Computed values

Sr2NH (P-3m1) by r²SCAN => volumetric mass density 3.998 g/cm³, mean distance to the closest neighbouring atom 2.640 angstrom, length of lattice vector a 3.728 angstrom, length of lattice vector c 6.563 angstrom, average nearest-neighbor distance at the 6-coordinate Sr site 2.714 angstrom
rhombohedral ZnInAsSe (R3m) by GGA-PBEsol (remark: without LO-TO splitting) => ω_max(Γ) 232 1/cm
Au2SnCuIn2 (P-4m2) by GGA-PBEsol => N(E) within ~0.2 eV of EF 0.369 states/eV per atom
orthorhombic cesium lithium copper bromide (CsLiCu₂Br₄) (I222) by DD-RSH-CAM (remark: doubtful: the differences between the cells may be largely numerical noise or rounding) => calculated Eg^dir 6.505 eV
rhombohedral titanium tantalum carbide (TiTaC) (R3m) by SevenNet-l3i5 (machine-learned potential) => formation energy from the elements -0.6 eV atom⁻¹
cubic AlLa intermetallic (Pm3̄m) by r²SCAN => volume per atom 28 A^3/atom
monoclinic magnesium copper indium sulfide (MgCu₂In₂S₅) (Cm), (010) biaxial strain, ε = +4.5% by HSE03 => volume per atom 23 A^3/atom
tetragonal RhIr₂Al₃ intermetallic (P4/mmm) by r²SCAN => basal-plane ρe-ph at 300 K 5.274 μΩ-cm, ρph(300 K) along c 4.947 μΩ-cm, λe-ph 0.140, mean free path le of conduction electrons at 300 K 75.08 nm
C40 CrSi₂ (P6₂22), -2.4% uniaxial strain parallel to [0001] by r²SCAN (remark: without LO-TO splitting) => ω_max(Γ) 512 1/cm [experiment: unstrained CrSi2 (P6422): highest zone-centre phonon 456 cm⁻¹ (single crystal, 295 K, circularly polarised Raman)]
hexagonal LaZn₂ intermetallic (P6/mmm) by r²SCAN => length of lattice vector a 4.615 angstrom, length of lattice vector c 3.693 angstrom, volumetric mass density 6.574 g/cm³, mean distance to the closest neighbouring atom 2.857 angstrom, mean separation ⟨d⟩ between zinc and its 3 closest neighbors 2.665 angstrom
orthorhombic Ga₄NP₂Sb (Pmm2) by PET-OMat-S (machine-learned potential) => arithmetic mean of the Voigt and Reuss shear moduli 37.65 GPa, E_Hill 96.45 GPa, VRH Poisson's ratio 0.281, empirically estimated Vickers hardness 5.685 GPa, speed of sound (longitudinal, polycrystalline) 5.021 km/s, isotropic aggregate VS 2.772 km/s
triclinic Na₂YAgI₂Br₄ (P1) by r²SCAN => electron effective mass 0.95 m_0
tetragonal MgTi₂Cr intermetallic (P4/mmm) by N12 => min. optical phonon freq. at Γ (imag. as negative) 105.3 1/cm
monoclinic Mg₂Cd₄SeSTe₄ (Cm) by DFT-LDA => directionally averaged hole effective mass (harmonic mean) 0.209 m_0, enthalpy of mixing ΔH_mix from the P3m1 end members MgCd₂STe₂ and MgCd₂SeTe₂ -0.570 meV per atom
Ti₂AlC MAX phase by DFT-LDA => volume per atom 13 A^3/atom
orthorhombic Al₄PAs₃ (Amm2), external pressure of 4 GPa by GGA-PBEsol => min. optical phonon freq. at Γ (imag. as negative) 63.87 1/cm, directionally averaged lattice thermal conductivity κL at 300 K 41.15 W/mK, κl,avg (300 K, no isotope scattering) 41.15 W/mK
Y3Pd2Cu (P4/mmm) by GGA-PBEsol => room-temperature resistivity 20 μΩ-cm
cubic Ni₂In intermetallic (Fd3̄m), using the Cu₂In cell parameters by PBEsol+DMFT => largest lasting magnetic moment of any d shell in the paramagnetic regime 0.239 Bohr magnetons, highest instantaneous on-site magnetic moment of the d electrons 1.024 Bohr magnetons, quasiparticle mass renormalization 1.939
AlNiP (P4/nmm) by OFR2 => N(E) within ~0.2 eV of EF 0.125 states/eV per atom
tetragonal Fe₂CoPtNi₂ intermetallic (P4mm), (110) biaxial strain, ε = -2.4% by PET-OMat-S (machine-learned potential) => volume per atom 12 A^3/atom
monoclinic MgAgS₂O₆ (C2/m) by rMS-RPBEl => N(E) within ~0.4 eV of EF 0.264 states/eV per atom
orthorhombic CSe₂ (Cmce), external pressure of 6 GPa by HSE06+D3 => volume per atom 21 A^3/atom
orthorhombic Bi₂O₂S (Pnnm), +1% uniaxial strain parallel to [001] by BEEF-vdW => volume per atom 19 A^3/atom
Ta2Al (P-62m) by PET-MAD-S 1.6 (machine-learned potential) (remark: without LO-TO splitting) => ω_max(Γ) 339 1/cm
monoclinic scandium niobium oxide (ScNbO₄) (C2/m), (001) in-plane biaxial strain of +2.4%, no out-of-plane cell relaxation by HSE => calculated electronic band gap 4.8 eV [experiment: unstrained ScNbO4 (monoclinic wolframite-type, P2/c): band gap 4.8 eV (powder, UV-vis diffuse reflectance)]
orthorhombic CaAgZnAl₂ intermetallic (Imm2) by GGA-PBEsol => min. optical phonon freq. at Γ (imag. as negative) 89.84 1/cm, λe-ph 0.401, mean free path le of conduction electrons at 300 K 9.434 nm
AgC2N3 (Pnma), -3% uniaxial strain along [001], other dimensions held by DFT-LDA => calculated Eg^dir 3.600 eV
MgScZr (P3m1) by r²SCAN => out-of-plane (c-axis) ρλ product 35.13 10⁻¹⁶ Ω m²
cubic barium hafnium iron oxide (Ba₂HfFeO₆) (Fm3̄m) by GGA-PBEsol (remark: doubtful) => speed of sound (longitudinal, polycrystalline) 6.374 km/s, isotropic aggregate VS 3.700 km/s, Debye characteristic temperature from elastic data 525.0 K
tetragonal lead sulfide (PbS₂) (I4/mcm) by DFT-LDA => highest phonon frequency at q = 0 for the cell used in the calculation 484.3 1/cm
rhombohedral cesium potassium niobium oxide (CsKNb₂O₆) (R3m) by GGA-PBEsol (remark: doubtful: the cell is unstable against strain in DFT) => second-order elastic constant C11 187.7 GPa, second-order elastic constant C12 64.83 GPa, second-order elastic constant C13 33.41 GPa, second-order elastic constant C33 192.2 GPa, second-order elastic constant C44 19.42 GPa
cubic tantalum niobium cobalt germanide (Ta₃NbCo₄Ge₄) (P4̄3m) by PBEsol+DMFT => largest lasting magnetic moment of any d shell in the paramagnetic regime 0.000 Bohr magnetons, highest instantaneous on-site magnetic moment of the d electrons 1.717 Bohr magnetons